Simulation summary

* Ba2YAg5Se6 (space group C2/m): r2SCAN+rVV10 centroid of the Ag-projected phonon DOS 82 cm^-1, centroid of the Ba-projected phonon DOS 84 cm^-1, centroid of the Y-projected phonon DOS 126 cm^-1, centroid of the Se-projected phonon DOS 134 cm^-1
* Ag3Sc(PO4)2 (space group C2/m), conduction-band electrons: HSE06 + spin-orbit coupling (S²σ/τ)_max at room temperature 3.3 ×10¹⁰ W/(m K² s), (S²σ/τ)_max at T = 600 K 8.9 ×10¹⁰ W/(m K² s), (S²σ/τ)_max at T = 900 K 15 ×10¹⁰ W/(m K² s)
* AgGaTeSe (space group Cc), holes: r2SCAN + spin-orbit coupling (remark: The undoped crystal's own electrons and holes change the coefficient by 10 μV/K or more up to 10¹⁸ per cm³ at 900 K, and the second set's often at heavier doping and lower temperature too. Those values hang on the gap, and on giving electrons and holes the same relaxation time. r2SCAN usually makes a gap too narrow. HSE06 gives these bands a gap of 1.20 eV) max. power factor/τ (Seebeck magnitude ≥ 100 μV/K, T = 300 K) 4.3 ×10¹⁰ W/(m K² s)
* Cu2HgGeTeSe3 (space group Cm), electrons: r2SCAN + spin-orbit coupling (remark: The undoped crystal's own electrons and holes change the coefficient by 10 μV/K or more up to 10¹⁹ per cm³ at 300 K, up to 10¹⁹ at 600 K and up to 10²⁰ at 900 K, and the second set's often at heavier doping and lower temperature too. Those values hang on the overlap, and on giving electrons and holes the same relaxation time. r2SCAN can close a real gap. HSE06 gives these bands a gap of 0.38 eV) S at carrier concentration 1e+18 cm⁻³ and T = 300 K -51 uV/K, S at carrier concentration 1e+19 cm⁻³ and T = 300 K -86 uV/K, S at carrier concentration 1e+20 cm⁻³ and T = 300 K -44 uV/K
* SrSnS3 (space group Pnma), at 600 K: DFT-r2SCAN κ_lat 1.2 W/(m K), phonon thermal conductivity of the isotopically pure crystal 1.2 W/(m K), lattice thermal conductivity at a crystallite size of 100 nm 1.1 W/(m K), thermal diffusivity of the lattice 0.70 mm²/s, ρc_v 1.77 MJ/(m³ K), anharmonic linewidth/frequency (heat-capacity-weighted, %) 5.3
* beta-ZnP2 (space group P21/c): DFT-r2SCAN phonon contribution to the Helmholtz free energy (T = 50 K) 49 meV atom⁻¹, phonon contribution to the Helmholtz free energy (T = 100 K) 47 meV atom⁻¹, phonon contribution to the Helmholtz free energy (T = 200 K) 35 meV atom⁻¹, phonon contribution to the Helmholtz free energy (T = 298 K) 14 meV atom⁻¹, phonon contribution to the Helmholtz free energy (T = 600 K) -90 meV atom⁻¹, phonon contribution to the Helmholtz free energy (T = 1000 K) -286 meV atom⁻¹
* NaZn(CO3)(OH) (space group Pc), conduction-band electrons: r2SCAN + spin-orbit coupling (S²σ/τ)_max at room temperature 3.0 ×10¹⁰ W/(m K² s), (S²σ/τ)_max at T = 600 K 8.4 ×10¹⁰ W/(m K² s), (S²σ/τ)_max at T = 900 K 15 ×10¹⁰ W/(m K² s)
* Al2Sn2S5 (space group Pna21): DFT-r2SCAN ε_∞ 6.81, ionic contribution to the dielectric constant 12.9, refractive index 2.61, refractive index anisotropy (Δn) 0.155, normal-incidence reflectivity from ε_∞ 0.199, optical polarizability 34.3 Å³ per formula unit
* gadolinium aluminate (GdAlO3) (space group R-3c): DFT-r2SCAN average second-order on-site IFC of Gd atoms 209 N/m, average second-order on-site IFC of Al atoms 338 N/m, average second-order on-site IFC of O atoms 227 N/m
* Ba2DySbO6 (space group Fm-3m): DFT-r2SCAN average second-order on-site IFC of Ba atoms 89 N/m, average second-order on-site IFC of Dy atoms 276 N/m, average second-order on-site IFC of Sb atoms 588 N/m, average second-order on-site IFC of O atoms 179 N/m
* Sr4CoRe2O12 (space group R-3m): r2SCAN+U computed smallest direct band-gap energy E_g,dir 1.53 eV, computed electronic band gap E_g with SOC included 1.43 eV
* Cd3Te2S (space group P3m1): r2SCAN+rVV10 average linear TEC at T = 1000 K 4.5 ×10⁻⁶ K⁻¹, average linear TEC at T = 1300 K 4.6 ×10⁻⁶ K⁻¹
* La2MgS4 (space group Pnma), temp. 600 K: r2SCAN+rVV10 50% thermal conductivity accumulation frequency 33 cm^-1, 90% thermal conductivity accumulation frequency 103 cm^-1
* cesium hexafluorosilicate (Cs2SiF6) (space group Fm-3m): DFT-r2SCAN static dielectric constant κ 4.9
* CaGe (space group Cmcm): DFT-r2SCAN centroid of the Ca-projected phonon DOS 167 cm^-1, centroid of the Ge-projected phonon DOS 139 cm^-1
* BaNi12B6 (space group R-3m): DFT-r2SCAN Ba c-axis RMS displacement at 298 K 0.072 angstrom, rms displacement of Ba perpendicular to c at 298 K 0.072 angstrom, Ni c-axis RMS displacement at 298 K 0.063 angstrom, rms displacement of Ni perpendicular to c at 298 K 0.066 angstrom, B c-axis RMS displacement at 298 K 0.079 angstrom, rms displacement of B perpendicular to c at 298 K 0.076 angstrom
* Sr2InSbO6 (space group P21/c): DFT-r2SCAN wavenumber ν̃ of the most intense IR line 625 cm^-1, integrated molar absorption coefficient of the strongest IR band 909 km/mol, infrared intensity sum 7079 km/mol, highest polar LO phonon frequency 726 cm^-1
* Pd2AgZn (space group P4/mmm): DFT-r2SCAN high-energy cut-off of the phonon spectrum 28 meV
* Pr2Ru2O7 (space group Fd-3m): DFT-r2SCAN centroid of the Pr-projected phonon DOS 133 cm^-1, centroid of the Ru-projected phonon DOS 230 cm^-1, centroid of the O-projected phonon DOS 415 cm^-1
* LaPdP (space group P63/mmc): DFT-r2SCAN ρ (I ∥ a) at room temperature 48 μΩ·cm, resistivity parallel to c at room temperature 240 μΩ·cm
* AgGeO(AsO4) (space group C2/c): DFT-r2SCAN (remark: without LO-TO splitting) maximum zone-center phonon frequency (no LO-TO splitting) 896 cm^-1
* 2H-tin disulfide: r2SCAN+rVV10 ΔE_f -0.52 eV atom⁻¹ [expt.: formation enthalpy = -167.4 kJ/mol, or -0.5783 eV/atom (298 K)]
* Ga3AlN4 (space group Pm): DFT-r2SCAN (remark: signs depend on the cell's orientation) electro-optical coefficient r11 0.86 pm/V, electro-optical coefficient r31 -0.42 pm/V, electro-optical coefficient r21 -0.41 pm/V, electro-optical coefficient r62 -0.18 pm/V, electro-optical coefficient r53 -0.17 pm/V, electro-optical coefficient r33 0.16 pm/V
* Bi2Ge3O9 (space group P63/m), holes: r2SCAN + spin-orbit coupling (S²σ/τ)_max at room temperature 5.4 ×10¹⁰ W/(m K² s), (S²σ/τ)_max at T = 600 K 14 ×10¹⁰ W/(m K² s), (S²σ/τ)_max at T = 900 K 20 ×10¹⁰ W/(m K² s)
* Y2TiSnO7 (space group Imma): DFT-r2SCAN (remark: has imaginary modes) ε_∞ 4.60, refractive index 2.15, refractive index anisotropy (Δn) 0.051, normal-incidence reflectivity from ε_∞ 0.133, optical polarizability 17.5 Å³ per formula unit, highest polar LO phonon frequency 722 cm^-1
* CaRh2O4 (space group Pnma): r2SCAN + spin-orbit coupling (remark: The undoped crystal's own electrons and holes change the coefficient by 10 μV/K or more up to 10¹⁹ per cm³ at 900 K, and the second set's often at heavier doping and lower temperature too. Those values, of which some even have their sign reversed, hang on the gap, and on giving electrons and holes the same relaxation time. r2SCAN usually makes a gap too narrow. HSE06 gives these bands a gap of 2.76 eV; The holes are so heavy that they may hop rather than move in bands, which the calculation assumes) thermoelectric power of the undoped crystal at 900 K with density-of-states scattering -678 uV/K
* RbSb2 (space group C2/m): r2SCAN+rVV10 √⟨u²⟩ per Cartesian component for Rb at 298 K 0.180 angstrom, √⟨u²⟩ per Cartesian component for Sb at 298 K 0.151 angstrom
* CaRh6As4 (space group P-6m2): DFT-r2SCAN atomic volume 15.5 Å3/atom [expt.: volume = 15.33 Å³/atom (diffraction)]
* Nd3Sb5O12 (space group I-43m): DFT-r2SCAN (remark: 4f levels left out) hull distance 0.0 meV atom⁻¹, mass per unit volume 6.08 g/cc, formation energy with SOC -2.335 eV atom⁻¹
* sinhalite (MgAlBO4), holes: HSE06 + spin-orbit coupling S at carrier concentration 1e+18 cm⁻³ and T = 600 K 791 uV/K, S at carrier concentration 1e+19 cm⁻³ and T = 600 K 593 uV/K, S at carrier concentration 1e+20 cm⁻³ and T = 600 K 395 uV/K, S at carrier concentration 1e+21 cm⁻³ and T = 600 K 200 uV/K
* Ba3(BO3)As (space group P63/mmc), holes: r2SCAN + spin-orbit coupling S at carrier concentration 1e+18 cm⁻³ and T = 900 K 714 uV/K, S at carrier concentration 1e+19 cm⁻³ and T = 900 K 516 uV/K, S at carrier concentration 1e+20 cm⁻³ and T = 900 K 316 uV/K, S at carrier concentration 1e+21 cm⁻³ and T = 900 K 112 uV/K
* CuHg2AlTe4 (space group Pmn21): HSE06 + spin-orbit coupling intrinsic carrier concentration at 600 K 3e+15 per cm³, intrinsic carrier concentration at 900 K 8.9e+16 per cm³